* Ga2TiO4Se (#14): r2SCAN+U+rVV10 average volume per atom 13 A^3/atom
* Mg2HfZrO6 (#146): r²SCAN average volume per atom 12 A^3/atom
* Ac2NiMnO6 (#148): r2SCAN+U fit to orders, Monte Carlo T_C from J_ij fitted to energies of spin configurations 333 K
* Ce2Fe6Be11 (#166): r²SCAN magnetization M 0.0 μ_B/atom
* Ni6AlSi (#123): r²SCAN average volume per atom 11 A^3/atom
* Tl2TeO6 (#150), gap: HSE06, wavelength: 589, thickness: 500: r2SCAN+rVV10 with independent particles and HSE06's gap, at long wavelengths index of refraction n(λ → ∞) at the independent-particle level 2.24, long-wavelength birefringence in the independent-particle approximation 0.015
* La4SbO4I (#12), (310) face: r²SCAN E_surf 0.6 J/m2
* SbPSe4 (#12): r2SCAN+rVV10 magnetization M 0.0 μ_B/atom
* nickelous oxide (#194): r²SCAN G 88 GPa, E-modulus 232 GPa; vs experiment: NiO (Fm-3m): shear modulus 90.77 GPa (single crystal, 298 K), Young's modulus 231.9 GPa (single crystal, 298 K)
* CsTlCrGeBr6 (#87): r2SCAN+rVV10 formation energy per atom -1.1 eV/atom
* MnAuF3 (#1): r2SCAN+U formation energy per atom -2.2 eV/atom
* La2In3N5 (R-3m): r²SCAN formation energy per atom -0.5 eV/atom
* aluminium orthoborate (#14): diffusion Monte Carlo on cohesion (with LDA's fixed nodes, against r2SCAN) change in cohesive energy on going from DFT to diffusion QMC 0.04 eV/atom
* double perovskite Cs2BiCuCl6 (Fm-3m): HSEsol magnetization M 0.0 μ_B/atom
* Li2CdGe (F-43m): r2SCAN+D4 G 35 GPa, E-modulus 85 GPa
* TiTa3C (#31): r²SCAN formation energy per atom -0.4 eV/atom